DFT results

A Pd-on-Ir substitution (Pd(Ir)) (11-fold site) in Hf2Ir3Sc2 [R-3m, rhombohedral] (1 out of 21) was studied in r2SCAN, where its density of states within about 0.4 eV of the Fermi energy equals 0.335 states/eV per atom. A neutral Ir vacancy in LaIrAuAl5 [Imm2] (32-atom cell) was studied in r2SCAN, where its density of states within about 0.4 eV of the Fermi energy equals 0.317 states/eV per atom. A Cd-on-Ti substitution (Cd(Ti)) in corundum-type O3Ti2 [R-3c, rhombohedral] (1 out of 16) was studied in r2SCAN, where its density of states within about 0.4 eV of the Fermi energy equals 0.457 states/eV per atom. Within r2SCAN+D3(BJ)-ATM, a neutral W-site vacancy (V(W)) (site 1 of 2) in Ir3Ru3W2 [Pm, monoclinic] (32-site supercell) is found to have a density of states within about 0.4 eV of the Fermi energy of 0.732 states/eV per atom. Within PBEsol, Ag8Hf [I4/mmm, tetragonal] is found to have a density of states within about 0.4 eV of the Fermi energy of 0.524 states/eV per atom. Within HSE06, LaMn2O7Sr2 [I4mm, tetragonal] is found to have a density of states within about 0.4 eV of the Fermi energy of 0.065 states/eV per atom, a spin polarization P close to the Fermi level of 100 % and a maximum local spin moment of 3.247 Bohr magnetons. Experimentally, LaMn2O7Sr2 (bilayer Ruddlesden-Popper, tetragonal, type-A AFM, I4/mmm) has an ordered moment of 2.63 μB (for Mn, 20 K, single crystal neutron diffraction). Within r2SCAN, a neutral In vacancy in LaPd3In2 [P63/mmc] (36-atom cell) is found to have a density of states within about 0.4 eV of the Fermi energy of 0.522 states/eV per atom. Ag5Ni4 [I4/mmm, tetragonal] was studied in PBEsol, where its density of states within about 0.4 eV of the Fermi energy equals 1.043 states/eV per atom, its spin polarization P close to the Fermi level equals -39.69 % and its maximum local spin moment equals 0.400 Bohr magnetons. Within revTPSS, Ag2CdInLa [P4/mmm, tetragonal] is found to have a density of states within about 0.4 eV of the Fermi energy of 0.706 states/eV per atom. Within r2SCAN+rVV10, V substituting for Ti in Ti2In5 [P4/mbm] (1 in 8) is found to have a density of states within about 0.4 eV of the Fermi energy of 0.595 states/eV per atom. Within r2SCAN, RuCuZn2 [P4/mmm] is found to have a density of states within about 0.4 eV of the Fermi energy of 0.368 states/eV per atom. Within HSE06, a neutral Ge-site vacancy (V(Ge)) (site 4 of 5) in C4Ge5Si7 [P1, triclinic] (32-site supercell) is found to have a density of states within about 0.4 eV of the Fermi energy of 0.117 states/eV per atom.